DFT results

According to PET-OMat-S+D3(BJ) (machine-learned potential), zinc-blende InP [F-43m] (+1.5% biaxial strain in the (001) plane) has a volume of 25.9 Å³/atom. In the lab, unstrained InP (F-43m) shows a volume of 25.03 Å³/atom (diffraction). At the PET-OMAD-S (machine-learned potential) level, Na2Te [Fm-3m] shows a volume of 31.8 Å³/atom. Experiment gives it a volume of 32.60 Å³/atom (diffraction). According to r2SCAN meta-GGA, 1T-LiTiS2 [P-3m1] has a volume of 15.9 Å³/atom. Measurements on it find a volume of 16.03 Å³/atom (diffraction). At the SevenNet-0 (machine-learned potential) level, CsCl-type PdMg [Pm-3m] shows a volume of 16.2 Å³/atom. As measured, it has a volume of 15.78 Å³/atom (diffraction). At the DFT (PBEsol) level, tetragonal Hf2VN3 [#139] shows a volume of 10.6 Å³/atom. According to DFT (PBEsol), tetragonal PbZn2S2Se [#119] has a volume of 24.7 Å³/atom. At the SevenNet-0 (machine-learned potential) level, zinc-blende CdTe [F-43m] (at 4 GPa) shows a volume of 33.2 Å³/atom. As measured, CdTe (F-43m) at ambient pressure has a volume of 34.01 Å³/atom (diffraction). According to PBE+D3, MgZn3Se4 [Cm] has a volume of 24.1 Å³/atom. At the SevenNet-0 (machine-learned potential) level, tetragonal TaRu2Al [#123] shows a volume of 14.7 Å³/atom. At the PET-OMAD-S (machine-learned potential) level, white tin (tin) ((001) biaxial strain, ε = +2.4%) shows a volume of 27.7 Å³/atom. In the lab, unstrained Sn (I41/amd) shows a volume of 27.05 Å³/atom (diffraction). According to DFT (PBEsol), trigonal GaBP2 [#156] ((0001) biaxial strain, ε = -1%) has a volume of 15.3 Å³/atom. According to DFT (PBE), hexagonal close-packed osmium ((0001) biaxial strain, ε = +1.6%) has a volume of 14.7 Å³/atom. Experiment gives unstrained Os (P63/mmc) a volume of 13.99 Å³/atom (diffraction).